Simulation summary

At the HSE06 level, triclinic MoGa<sub>7</sub>La<sub>8</sub>O<sub>24</sub> in P-1 shows a theoretical bandgap energy of 3.06 eV.
At the r²SCAN level, CsNdO2 in P63/mmc (remark: 4f levels left out) shows a theoretical bandgap energy of 3.36 eV.
According to DD-RSH-CAM with spin-orbit coupling, GaGeSe in R-3m has a theoretical bandgap energy of 1.23 eV.
At the DD-r²SCANH with spin-orbit coupling level, Mg2HgZnTe4 in I-42m shows a theoretical bandgap energy of 1.88 eV.
Measurements on Bi4Ge3O12 (I-43d) find a band gap of 4.1 eV (eulytite, 298 K, approximate). According to an optimally tuned hybrid with spin-orbit coupling, BGO (Bi<sub>4</sub>Ge<sub>3</sub>O<sub>12</sub>) has a theoretical bandgap energy of 5.13 eV.
According to HSE06, rhombohedral BiYBa<sub>2</sub>O<sub>6</sub> in R-3 has a theoretical bandgap energy of 3.80 eV.
Measurements on BaLa2ZnO5 (I4/mcm) find an optical gap of 4.7 eV (roughly, from a Tauc plot for an indirect gap, at an unstated temperature, by diffuse reflectance, on a powder). According to HSE06, BaLa2ZnO5 in I4/mcm has a theoretical bandgap energy of 4.67 eV.
At the r²SCAN level, orthorhombic PtSr<sub>3</sub>P<sub>4</sub> in Immm shows a theoretical bandgap energy of 0.00 eV.
According to r²SCAN, hexagonal Sn<sub>3</sub>CuZr<sub>5</sub> in P6<sub>3</sub>/mcm has a theoretical bandgap energy of 0.00 eV.
At the DD-RSH-CAM with spin-orbit coupling level, orthorhombic Rb<sub>2</sub>SiAs<sub>2</sub> in Ibam shows a theoretical bandgap energy of 2.16 eV.
At the HSE06 level, Rb2CdSiSe4 in I-42m shows a theoretical bandgap energy of 3.43 eV.
At the HSEsol level, hexagonal GaYO<sub>3</sub> in P6<sub>3</sub>cm shows a theoretical bandgap energy of 4.80 eV.
According to HSE06, orthorhombic C<sub>6</sub>H<sub>4</sub>B<sub>2</sub>O<sub>4</sub> in Pbca has a theoretical bandgap energy of 4.80 eV.
At the r²SCANh level, rhombohedral SrBaO<sub>2</sub> in R-3m shows a theoretical bandgap energy of 3.80 eV.
According to r²SCAN, orthorhombic WYN<sub>2</sub> in Pnma has a theoretical bandgap energy of 0.00 eV.
Measurements on Cu2ZnSiTe4 (tetragonal, I-42m) find a band gap of 1.47 eV. At the HSE06 level, Cu2ZnSiTe4 in I-4 shows a theoretical bandgap energy of 1.26 eV.
According to HSE06, Zn4SeS3 in R3m has a theoretical bandgap energy of 2.77 eV.
According to r²SCAN, orthorhombic NiK<sub>2</sub>P<sub>2</sub> in Cmcm has a theoretical bandgap energy of 0.72 eV.
According to HSE06 with spin-orbit coupling, orthorhombic Sc<sub>2</sub>TeS<sub>2</sub> in Immm has a theoretical bandgap energy of 1.43 eV.
According to an optimally tuned hybrid with spin-orbit coupling, orthorhombic Cu<sub>3</sub>PS<sub>4</sub> in Pmn2<sub>1</sub> has a theoretical bandgap energy of 2.36 eV.
At the r²SCANh level, rhombohedral Sc<sub>15</sub>Bi<sub>16</sub>AsO<sub>48</sub> in R3 shows a theoretical bandgap energy of 3.21 eV.
According to r²SCANh, monoclinic IrN<sub>2</sub> in P2<sub>1</sub>/c has a theoretical bandgap energy of 1.07 eV.
At the DD-RSH-CAM with spin-orbit coupling level, cubic double perovskite WMgBa<sub>2</sub>O<sub>6</sub> shows a theoretical bandgap energy of 5.51 eV.
At the r²SCAN+rVV10 level, rhombohedral La<sub>5</sub>Sb<sub>4</sub>S in R-3m shows a theoretical bandgap energy of 0.00 eV.